{"formula": "PtO2", "case": "isolated sheet, both in-plane lattice constants changed by -0.8%", "xc": "MACE-MPA-0+D3(BJ) (machine-learned potential)", "remark": "without LO-TO splitting", "highest optical phonon frequency at Γ [cm^-1]": 550}
{"formula": "WMoSe2Te2", "sg": "P-6m2", "case": "-0.75% (0001) biaxial strain", "xc": "PBE+D3(BJ)", "lowest zone-center optical phonon frequency (negative if imaginary) [cm^-1]": 31.03}
{"formula": "ScGe2SbTe5", "sg": "P3m1", "case": "-1.2% (0001) biaxial strain", "xc": "HSE06", "calculated bandgap [eV]": 0.7}
{"formula": "wurtzite InSb", "sg": "P63mc", "expt.": "InSb (zincblende, F-43m): bulk modulus = 47.4 GPa", "xc": "PET-OMAD-S (machine-learned potential)", "bulk modulus [GPa]": 45}
{"formula": "In2PAs", "sg": "P3m1", "xc": "r2SCAN", "calculated minimum direct energy gap [eV]": 0.515}
{"formula": "HfNi2Si2", "sg": "I4/mmm", "case": "+1.2% biaxial strain in the (001) plane", "xc": "PBE+SOC", "density of states within about 0.2 eV of the Fermi energy [states/eV per atom]": 0.510}
{"formula": "LiErSe2", "sg": "R-3m", "case": "+2.4% (0001) biaxial strain, out-of-plane dimension fixed", "xc": "HSEsol", "highest spin magnetic moment among all atomic sites [μ_B]": 3.000}
{"formula": "Bi2SeTe2", "case": "isolated sheet, uniaxial ΔL/L0 = -2% along the in-plane direction orthogonal to a shortest lattice vector", "xc": "HSE06@PBE", "remark": "doubtful", "ionization energy [eV]": 6.1}
{"formula": "SnSi11", "sg": "Cm", "xc": "PBEsol", "unit-cell parameter a [Å]": 20.30, "cell length b [Å]": 3.905, "lattice parameter c [Å]": 6.769, "volumetric mass density [g/cm^3]": 2.806, "average nearest-neighbor distance [Å]": 2.363, "lattice parameter β (conventional cell) [deg]": 109.4}
{"formula": "NbVO4", "sg": "Cmmm", "xc": "PBE", "density of states within about 0.2 eV of the Fermi energy [states/eV per atom]": 0.558, "spin polarization near the Fermi level [%]": 84.37, "highest spin magnetic moment among all atomic sites [μ_B]": 1.598}
{"formula": "ScInN2", "sg": "P-3m1", "xc": "PBEsol", "lowest zone-center optical phonon frequency (negative if imaginary) [cm^-1]": 76.94}
{"formula": "BaMnSb2", "sg": "I4/mmm", "case": "-1% (001) biaxial strain", "expt.": "unstrained BaMnSb2 (I4/mmm): volume = 31.22 Å³/atom (diffraction)", "xc": "PET-OMat-S (machine-learned potential)", "cell volume per atom [Å3/atom]": 30}
{"formula": "BN", "sg": "P63/mmc", "case": "+2% (0001) biaxial strain, out-of-plane dimension fixed", "xc": "GFN1-xTB (tight binding)", "strain energy per atom [meV per atom]": 23.44, "average of the two in-plane principal stresses (tension taken as positive) [GPa]": 19.44}
{"formula": "CuO2", "sg": "Cmcm", "expt.": "CuO2 (Fmmm): volume = 18.93 Å³/atom (diffraction)", "xc": "vdW-DF", "cell volume per atom [Å3/atom]": 10}
{"formula": "Cd3SeTe2", "sg": "I-4m2", "case": "pressure: 3 GPa", "xc": "PBEsol", "cell volume per atom [Å3/atom]": 30}
{"formula": "HfTiN2", "sg": "P4/mmm", "case": "sheared by +1.2% between the [100] and [001] axes", "xc": "PBE", "average nearest-neighbor distance [Å]": 2.208, "shortest Ti–neighbor distance in the first coordination shell [Å]": 2.208, "maximum distance from Ti to its first-shell neighbors [Å]": 2.215}
{"formula": "SnCSi6", "sg": "R3m", "xc": "PET-MAD-S 1.6 (machine-learned potential)", "second-order elastic constant C44 [GPa]": 51.88, "νH": 0.255, "empirical Vickers hardness estimate [GPa]": 8.489, "polycrystalline longitudinal elastic wave velocity vl [km s⁻¹]": 7.173, "shear sound speed (polycrystalline) [km s⁻¹]": 4.116, "θD from elastic constants [K]": 512.7}
{"formula": "SrCo2P2", "sg": "I4/mmm", "case": "uniaxially strained by +0.8% along [001]", "xc": "CHGNet 0.3.0 (machine-learned potential)", "strain energy per atom [meV per atom]": 0.154, "stress along the uniaxial loading direction (positive for tension) [GPa]": 0.336}
{"formula": "Pt2CoPdSi8", "sg": "R-3m", "xc": "PBE", "density of states within about 0.4 eV of the Fermi energy [states/eV per atom]": 0.221}
{"formula": "chalcopyrite CuInTe2", "expt.": "band gap = 0.95 eV (chalcopyrite, 298 K)", "xc": "PBE+D4", "remark": "doubtful: so small a gap may close between the k-points", "calculated bandgap [eV]": 0.1}
{"formula": "YGaInN3", "sg": "Cm", "xc": "r²SCAN+rVV10", "calculated bandgap [eV]": 2.1}
{"formula": "SnSi2O6", "sg": "C222", "case": "pressure: 2 GPa", "xc": "r2SCAN", "calculated minimum direct energy gap [eV]": 3.967}
{"formula": "YInGa2O6", "sg": "R32", "case": "on the lattice of YInAl2O6", "xc": "WC", "calculated bandgap [eV]": 2.5}
{"formula": "CoRuNi2Ge4", "sg": "Pm", "xc": "PBE", "cell volume per atom [Å3/atom]": 14}